Computed values

formula & symmetry & theory & volume per atom [Å³/atom] & lab value \\
\hline
LuNi & Pnma & MACE-MPA-0 (a learned potential that was trained on PBE), at its own relaxed structure and not DFT's & 18.8 & - \\
LiZnP & F-43m & DFT (PBE) & 15.9 & volume 16.08 Å³/atom (diffraction) \\
CuSiO3·H2O & R-3 & vdW-DF2 & 10.7 & volume 9.34 Å³/atom (diffraction) \\
D024 HfPd3 & - & r2SCANh & 15.7 & volume 15.57 Å³/atom (diffraction) \\
AlCl3 & C2/m & r2SCAN0 & 23.2 & volume 22.09 Å³/atom (diffraction) \\
NdB6 & Pm-3m & PBE0 & 10.0 & volume 10.05 Å³/atom (diffraction) \\
KEuGeS4 & P2_1 & AM05 & 26.4 & volume 25.33 Å³/atom (167 K, diffraction) \\
K4Nb2S11 & Pca21 & optB86b-vdW & 25.4 & volume 25.87 Å³/atom (293 K, diffraction) \\
tetragonal BaWO4 & - & BLYP & 18.1 & - \\
orthorhombic GdAlO3 & - & revPBE+D3 & 10.4 & volume 10.38 Å³/atom (295 K, diffraction) \\
KOH & P2_1/c & SCAN & 13.3 & volume 14.04 Å³/atom (diffraction) \\
wolframite-type MnMoO4 & P2/c & r2SCAN+U & 11.4 & MnMoO4 (C2/m): volume 14.23 Å³/atom (diffraction) \\